Formula & Space group & Functional & Remark & Result & measured \\
\hline
P-phase NaNbO3 & Pbcm & revTPSS & - & a-axis lattice constant 5.532 Å; unit-cell parameter b 5.599 Å; c lattice constant 15.561 Å & a = 5.514, b = 5.562, c = 15.55 Å (diffraction, on the paper's own axes) \\
hexagonal lutetium manganite (LuMnO$_{3}$) & P6$_{3}$cm & PBEsol & - & C33 359 GPa; C44 96.2 GPa; C66 56.3 GPa & - \\
monazite europium phosphate & - & r²SCANh & - & a-axis lattice constant 6.341 Å; unit-cell parameter b 6.879 Å; c lattice constant 8.022 Å; angle between the a and c axes 126.29 deg & b = 6.862 Å (diffraction, on the paper's own axes) \\
ferruccite (sodium tetrafluoroborate) & - & r2SCAN & - & calculated smallest direct band-gap energy E$_{g}$,dir 9.38 eV & - \\
alpha-boron suboxide & - & r2SCAN & - & formation energy per atom -0.8 eV/atom & - \\
rock salt cerium nitride & - & B3LYP & - & local spin moment on Ce 0.93 Bohr magnetons & - \\
rock salt silver chloride & - & optB88-vdW & - & calculated E$_{g}$ 0.9 eV & band gap 3.2 eV (298 K) \\
triclinic CuWO4 & P-1 & PBE & - & V/N 12 Å³/atom & volume 11.02 Å³/atom (diffraction) \\
MnWO4 & P2/c & BEEF-vdW & - & incompressibility 114 GPa & bulk modulus 131 GPa (single crystal, high-pressure single-crystal diffraction of Macavei and Schulz) \\
NaCl-type sodium bromide & - & revPBE & of the electrons alone, at long wavelengths & refractive index 1.64; refractive index anisotropy (Δn) 0.000 & refractive index 1.642 (at 589 nm) \\
monoclinic Ba(IO$_{3}$)$_{2}$·H$_{2}$O & C2/c & PBE+D3 & - & formation energy per atom -1.1 eV/atom & formation enthalpy -1337 kJ/mol for Ba(IO3)2(H2O) (monoclinic, 298 K) \\
hexagonal MnPtGa & P63/mmc & HSE06 & - & a-axis lattice constant 4.363 Å; c lattice constant 5.640 Å & a = 4.331, c = 5.574 Å (300 K, neutron powder diffraction) \\
ZrPt & Cmcm & LDA & - & V/N 18 Å³/atom & ZrPt (Pm-3m): volume 18.13 Å³/atom (diffraction) \\
tetragonal IrNb & P4/mmm & r²SCAN+D4 & - & formation energy per atom -0.6 eV/atom & - \\
rhombohedral C$_{2}$MgNa$_{2}$O$_{6}$ & R$\bar{3}$ & r²SCAN+D3 & - & V/N 10 Å³/atom & volume 10.52 Å³/atom (diffraction) \\
Heusler Ni$_{2}$SnV & Fm$\bar{3}$m & RPBE & - & local spin moment on V 1.35 Bohr magnetons & - \\